DFT results

- (11-20)-oriented Sr2F3Cl surface in R3m, No. 160, 6.3 Å film: PBE+D3(BJ) E_vac − E_CBM 1.4 eV
- (111)-oriented CaCl2 surface in Fm-3m, No. 225, 7.6 Å film: r2SCAN meta-GGA (remark: doubtful: it includes the strain energy of another functional's geometry) surface energy 0.2 J m-2
- Cd3SSeTe in Imm2, (100) surface, 8.9 Å film: PBE0@PBE theoretical energy band gap 2.6 eV
- WGeSi in I4mm, No. 107: DFT (PBE) electronic density of states near the Fermi level (within about 0.2 eV) 0.177 states/eV per atom, mean Fermi velocity ⟨vF⟩ 4.779 10⁵ m/s, G_Hill 155.6 GPa, isotropic Young's modulus in the Voigt–Reuss–Hill (VRH) scheme 368.9 GPa, elastic modulus C11 359.0 GPa, elastic modulus C12 125.1 GPa
- (100)-oriented SiGe surface in C2/m, No. 12, 12.8 Å film, hydrogen-capped: DFT (PBEsol) E_vac − E_CBM 3.7 eV
- SiGe5N8 in Pm, No. 6: PET-OMat-S (machine-learned potential) ΔH_mix relative to Si3N4 (P63/m) and Ge3N4 (P63/m) 10.33 meV atom⁻¹
- Al2AsP in P-4m2, No. 115: HSE06+D3(BJ) theoretical energy band gap 1.9 eV
- As4S2Se2Br3Cl in Pm: PBE+D3(BJ) ΔEf -0.4 eV per atom
- (111)-oriented bcc In surface, 5.5 Å film: DFT (PBEsol) (remark: doubtful: it includes the strain energy of another functional's geometry) surface energy 0.5 J m-2 [lab value: In (I4/mmm): mean surface energy 0.63 J/m² (generally measured just below melting point)]
- (11-20)-oriented Zn2SeTe surface in R3m, No. 160, 8.4 Å film: Stillinger-Weber (force field) surface energy 0.8 J m-2
- NiAs-type PtSn in P63/mmc: PET-OMat-S (machine-learned potential) cell volume per atom 21 A^3/atom [lab value: volume 19.91 Å³/atom (diffraction)]
- TiZrSr2O6 in P4/mmm, No. 123: DFT (PBEsol) ΔEf -3.3 eV per atom
- SnMgN2 in P-6m2, No. 187, C replacing N (C_N) (next to 3 Mg and 2 Sn), 1 in 16: DFT (PBEsol) (remark: doubtful) electronic density of states near the Fermi level (within about 0.4 eV) 0.174 states/eV per atom
- ZnMgSe2 in P3m1, No. 156: DFT (PBE) (remark: without LO-TO splitting) top zone-centre optical mode 312 cm⁻¹
- MoP in P3m1, No. 156, neutral missing Mo atom (v_Mo), 36-atom cell: r2SCAN+rVV10 electronic density of states near the Fermi level (within about 0.4 eV) 0.378 states/eV per atom
- 3R-NbSe2 in R3m, No. 160: PET-MAD-S 1.6 (machine-learned potential) (remark: doubtful: it includes the strain energy of another functional's geometry) ΔEf -1.0 eV per atom
- MoSSe in P-3m1, No. 164: CHGNet 0.3.0+D3(BJ) (machine-learned potential) cell volume per atom 19 A^3/atom
- (110)-oriented VTa2C3 surface in I4/mmm, No. 139, 6.6 Å film: DFT (PBE) electronic density of states near the Fermi level (within about 0.2 eV) 0.536 states/eV per atom
- NbTaHfC3 in Imm2, No. 44, neutral missing Ta atom (v_Ta), 30-atom cell: r2SCAN meta-GGA electronic density of states near the Fermi level (within about 0.4 eV) 0.235 states/eV per atom
- TaScS6 in Pm, No. 6: r2SCAN+D3(BJ) average interlayer spacing 8.909 Å
- Sc3InGa2N6 in Cm, neutral Sc vacancy (site 2 of 3), 24-atom cell, from the pure elements: RPBE (remark: doubtful: it includes the strain energy of another functional's geometry) energy of formation 8.2 eV
- rock-salt ScAs in Fm-3m, neutral As interstitial, 32-atom cell, As-rich: DFT-LDA (remark: doubtful: it includes the strain energy of another functional's geometry) energy of formation 3.7 eV
- Nb3TaN4 in Pmm2, No. 25: DFT-LDA theoretical energy band gap 0.0 eV
- (100)-oriented CuCsCl2Br surface in Cmcm, No. 63, 7.2 Å film: DFT (PBEsol) electronic density of states near the Fermi level (within about 0.2 eV) 0.576 states/eV per atom, electron spin polarization in an energy window around EF -83.69 %, largest atomic spin magnetic moment 0.507 μ_B